Calculated properties

* Cs2S3 (space group Cmc21): DFT-PBEsol volume 33.0 Å³ per atom; vs lab value: volume 34.21 Å³/atom (diffraction)
* triclinic Ge3 N4 O2 Si1 (space group P1, triclinic): SevenNet-0 (machine-learned potential) volume 13.7 Å³ per atom
* rhombohedral Ag1 Bi1 Li1 Nb1 O6 (space group R3, rhombohedral): DFT-PBEsol volume 12.1 Å³ per atom
* cubic Hg1 Te1 (space group F$\bar{4}$3m, cubic): DFT-PBEsol volume 34.6 Å³ per atom; vs lab value: volume 33.70 Å³/atom (diffraction)
* Sn2SSe3 (space group Pc): rev-vdW-DF2 volume 25.5 Å³ per atom
* cubic perovskite BaRuO$_3$: PW91 volume 13.1 Å³ per atom; vs lab value: BaRuO3 (R-3m): volume 13.78 Å³/atom (diffraction)
* tetragonal ordered Mg$_{0.6}$Zn$_{0.4}$O (space group I4/mmm, tetragonal): DFT-PBEsol volume 9.5 Å³ per atom
* AlCo3 (space group Pm-3m): MEAM (force field) volume 11.9 Å³ per atom
* tetragonal Al1 Co1 Fe2 (space group P4/mmm, tetragonal): MACE-MPA-0 (machine-learned potential) (remark: doubtful: it relaxed to a cell whose proportions differ from the given one's by over 8%) volume 11.9 Å³ per atom
* cubic ordered Mg$_{0.75}$Cd$_{0.25}$O (space group Pm$\bar{3}$m, cubic): PET-MAD-S 1.6 (machine-learned potential) volume 10.6 Å³ per atom
* monoclinic Al1 Ga2 In1 Sb4 (space group Cm, monoclinic): DFT-r2SCAN volume 30.5 Å³ per atom
* rhombohedral Co1 O1 Pt1 Se1 (space group R3m, rhombohedral): MACE-MPA-0 (machine-learned potential) (remark: doubtful: it relaxed to a cell whose proportions differ from the given one's by over 8%) volume 14.9 Å³ per atom
* K2PdBr4 (space group P4/mmm): revPBE volume 38.3 Å³ per atom; vs lab value: volume 33.79 Å³/atom (diffraction)
* tetragonal Co1 In2 Ni1 (space group P4/mmm, tetragonal): SevenNet-l3i5 (machine-learned potential) volume 15.6 Å³ per atom
* monoclinic Bi1 Sb3 Te6 (space group Pm, monoclinic): PBE+D3(BJ) volume 32.1 Å³ per atom
* rhombohedral ordered Ge$_{1.5}$Si$_{1.5}$N$_4$ (space group R$\bar{3}$m, rhombohedral): DFT-PBEsol volume 9.1 Å³ per atom
* trigonal Ca1 Mg4 O24 Pb1 S6 (space group P$\bar{3}$, trigonal): DFT-PBE volume 13.3 Å³ per atom
* Pt: LAK volume 16.0 Å³ per atom; vs lab value: volume 15.09 Å³/atom (diffraction)
* rhombohedral LaAlO3 (space group R-3c): SevenNet-0 (machine-learned potential) volume 11.1 Å³ per atom; vs lab value: volume 10.85 Å³/atom (diffraction)
* mu-Ta$_6$Fe$_7$: SevenNet-l3i5 (machine-learned potential) volume 14.0 Å³ per atom
* TiNbMn2Fe2 (space group Cmc21): DFT (LDA) volume 11.9 Å³ per atom
* In1 N1: DFT (LDA) volume 15.0 Å³ per atom; vs lab value: volume 15.39 Å³/atom (diffraction)
* tetragonal K1 N2 Na1 Pb1 (space group P$\bar{4}$m2, tetragonal): DFT-PBE volume 21.7 Å³ per atom
* HfZr2Ti3NiAl2 (space group Amm2): DFT-PBEsol volume 17.7 Å³ per atom